Compound, Space group, System, Functional, Remark, Average volume per atom [Å3/atom], observed
Cu2GeS2Te, Cm, -, MACE-MPA-0 (machine-learned potential), -, 21.5, -
AlSiP, P3m1, -4.5% uniaxial strain along [0001], WC, -, 20.2, -
chromium nitride Cr4N, Cmmm, external pressure of 2.5 GPa, mBEEF, -, 10.1, -
L12 LaPb3, Pm-3m, -, r2SCAN, -, 30.3, volume 30.16 Å³/atom (diffraction)
CoCu2SiSe2Te2, C2, -, PBEsol, not the ground state, 22.2, -
intermetallic ScPtNiZn, I-4m2, -, PBEsol, -, 14.3, -
YSi2TaO8, I-4, -, r2SCAN, -, 9.9, -
AlPS2TeSe, P1, superlattice with a 2 + 2 repeat, PBEsol, -, 25.5, -
silver rhodium sulfide AgRhS2, R-3m, -, PBEsol, -, 18.8, -
barium platinum tin germanide BaPtSnGe2, Fmm2, -, HSE12s+SOC, -, 23.2, -
ordered Hg0.5Cd0.5Se, R3m, -, PBEsol, -, 28.5, -
HfSn2Se6, R-3, +3.6% uniaxial strain along [11-20], r²SCAN+D3(BJ), -, 26.8, -
AuAg3CsRbAs2, Cm, -, r2SCAN, -, 33.9, -
Hg3SSeTe, Imm2, -, LDA, -, 28.8, -
TiMo2RuN2, Imm2, -, SevenNet-0 (machine-learned potential), -, 12.0, -
titanium germanide TiGe2, I4/mmm, -, PBEsol, -, 15.7, TiGe2 (Fddd): volume 15.97 Å³/atom (diffraction)